Computed values

wurtzite SiC, wurtzite input cell / PET-OMat-S (machine-learned potential) / cell volume per atom: 10.5 Å^3/atom; vs lab value: volume 10.34 Å³/atom (diffraction)
In3SbS4 (I-42m) / DFT-PBEsol / cell volume per atom: 29.2 Å^3/atom
CsCu$_2$Br$_3$ (No. 63), +1% strain applied along the [010] axis / DFT-PBEsol / cell volume per atom: 28.2 Å^3/atom; vs lab value: unstrained CsCu2Br3 (Cmcm): volume 29.52 Å³/atom (diffraction)
Al2CS (R-3m) / SevenNet-l3i5 (machine-learned potential) / cell volume per atom: 12.6 Å^3/atom
PdNiAg$_2$ (No. 47), +1.6% biaxial strain parallel to (010) / RPBE / cell volume per atom: 16.1 Å^3/atom
hexagonal YAlO$_3$ (No. 194) / DFT-PBE / cell volume per atom: 12.0 Å^3/atom; vs lab value: volume 12.34 Å³/atom (diffraction)
CdSnSb2 (P3m1), at 3 GPa / DFT-PBE / cell volume per atom: 33.9 Å^3/atom
SrAg4SbBi (R3m) / SevenNet-0 (machine-learned potential) / cell volume per atom: 24.8 Å^3/atom
InSb (P4/mmm), started as Cmmm / DFT-r2SCAN / cell volume per atom: 27.6 Å^3/atom; vs lab value: InSb (F-43m): volume 34.12 Å³/atom (diffraction)
alpha-Si3N4 (P31c), +1% uniaxial strain along [1-100] / MACE-MPA-0+D3(BJ) (machine-learned potential) / cell volume per atom: 10.5 Å^3/atom; vs lab value: unstrained Si3N4 (P31c): volume 10.49 Å³/atom (diffraction)
ordered In$_{0.2}$Ga$_{0.4}$Al$_{0.4}$Sb (No. 44) / DFT-PBEsol / cell volume per atom: 30.0 Å^3/atom
HfNiGe (No. 216) / PET-OMat-S (machine-learned potential) / cell volume per atom: 16.7 Å^3/atom
NbMo$_3$S$_8$ (No. 44) / PBE+D3(BJ) / cell volume per atom: 17.5 Å^3/atom
Na$_4$SnO$_4$ (No. 2), -1% strain applied along the [001] axis / DFT-PBE / cell volume per atom: 15.5 Å^3/atom; vs lab value: unstrained Na4SnO4 (P-1): volume 15.05 Å³/atom (293 K, diffraction)
zinc blende Si$_{0.5}$Ge$_{0.5}$, -1.5% biaxial strain parallel to (001) / SevenNet-0 (machine-learned potential) / cell volume per atom: 21.6 Å^3/atom
NiAs-type IrSn (No. 194) / CHGNet 0.3.0 (machine-learned potential) / cell volume per atom: 20.0 Å^3/atom; vs lab value: volume 19.05 Å³/atom (diffraction)
K$_2$SeBr$_6$ (No. 225), -1% strain applied along the [110] axis / DFT-r2SCAN / cell volume per atom: 31.9 Å^3/atom; vs lab value: unstrained K2SeBr6 (Fm-3m): volume 30.91 Å³/atom (diffraction)
ordered CdS$_{0.5}$Se$_{0.5}$ (No. 156) / LAK / cell volume per atom: 28.5 Å^3/atom
rock salt HfN / DFT-PBE / cell volume per atom: 11.7 Å^3/atom; vs lab value: volume 11.53 Å³/atom (diffraction)
ordered In$_{0.5}$Ga$_{0.5}$N (No. 115), +1.5% strain applied along the [001] axis / DFT (LDA) / cell volume per atom: 13.2 Å^3/atom
BaPbSn2O6 (Pmm2) / MACE-MPA-0 (machine-learned potential) / cell volume per atom: 14.5 Å^3/atom
Mo3 Re1 S8 (Pmm2) / GFN1-xTB (tight binding) (remark: doubtful: it relaxed to a cell whose proportions differ from the given one's by over 8%) / cell volume per atom: 17.7 Å^3/atom
LiRh$_3$Co$_2$O$_8$ (No. 160) / PBE+U / cell volume per atom: 10.8 Å^3/atom
NaMgF3 (Pm-3m) / DFT (LDA) / cell volume per atom: 11.4 Å^3/atom; vs lab value: NaMgF3 (Pnma): volume 11.31 Å³/atom (diffraction)